First-principles data

formula  symmetry  functional  V/N [Å^3/atom]  measured
PtCe  Cmcm, no. 63  GGA-PBEsol  22.5  volume = 23.78 Å³/atom (diffraction)
KI  Fm-3m  HSE  45.7  volume = 44.09 Å³/atom (diffraction)